First-principles data

TiRuGe [P4/nmm]
functional: PET-MAD-S 1.6 (machine-learned potential)
bulk modulus: 151 GPa

B2 CoAl [Pm-3m]
functional: PET-OMAD-S (machine-learned potential)
shear modulus (Hill average): 114.3 GPa
Young's modulus (Hill average): 283.0 GPa
elastic constant C11: 287.0 GPa
elastic constant C12: 126.5 GPa
elastic constant C44: 144.9 GPa
highest zone-centre vibration of the computed cell: 391.4 cm⁻¹
observed: Young's modulus 294 GPa (B2)

MoSi2-type AlAu2 [I4/mmm]
functional: DFT (PBE)
density of states within about 0.2 eV of the Fermi level: 0.236 states/eV per atom
mean Fermi velocity: 11.65 10⁵ m/s

Mg3Sb2 [P-3m1]
functional: DFT (PBEsol)
elastic constant C44: 16.70 GPa
Poisson's ratio (Hill average): 0.317
longitudinal speed of sound in a polycrystal: 4.168 km/s
transverse speed of sound in a polycrystal: 2.158 km/s
elastic Debye temperature: 243.3 K
observed: longitudinal speed of sound 3.794 km/s (polycrystal, resonant ultrasound spectroscopy), transverse speed of sound 1.984 km/s (polycrystal, resonant ultrasound spectroscopy), Debye temperature 241 K (single crystal, calorimetric, T^3 term of low-temperature heat capacity)

NiAs-type PdTe, [0001] axis strained uniaxially by -1.2%
functional: DFT (PBEsol)
density of states within about 0.2 eV of the Fermi level: 0.489 states/eV per atom
mean Fermi velocity: 6.094 10⁵ m/s
Drude plasma energy (mean over directions): 6.125 eV
Drude plasma energy (in the basal plane): 5.607 eV
Drude plasma energy (along c): 7.047 eV
resistivity times mean free path, ρλ (mean over directions): 9.284 10⁻¹⁶ Ω m²

Ti2CuAl [P3m1]
functional: DFT (PBEsol)
lowest optical phonon at the zone centre (negative if imaginary): 102.5 cm⁻¹

BN [P-6m2], -2% equibiaxial strain in (0001)
functional: rev-vdW-DF2
volume: 9 Å³/atom
observed: unstrained BN (F-43m): volume 5.91 Å³/atom (diffraction)

ordered W0.5Mo0.5Ge2 [P4/mmm]
functional: DFT (PBEsol)
density: 10.61 g/cm³
mean distance to the nearest neighbour: 2.672 Å
lattice constant a: 3.300 Å
lattice constant c: 8.194 Å
mean distance from the W site to its 10 nearest neighbours: 2.706 Å

2H-SnS2 [P-3m1], -1% biaxial strain in the (0001) plane
functional: LDA (VWN)
mean electron effective mass: 0.36 m_e

Mo3Cu [Pm-3m]
functional: PET-OMAD-S (machine-learned potential)
volume: 14 Å³/atom

GaN, +0.75% equibiaxial strain in (0001)
functional: PET-OMAD-S (machine-learned potential)
energy relative to the unstrained cell: 1.654 meV/atom
mean in-plane stress, positive in tension: 3.043 GPa

AgCNi3 [Pm-3m]
functional: DFT-LDA
net magnetic moment: 0.0 μB/atom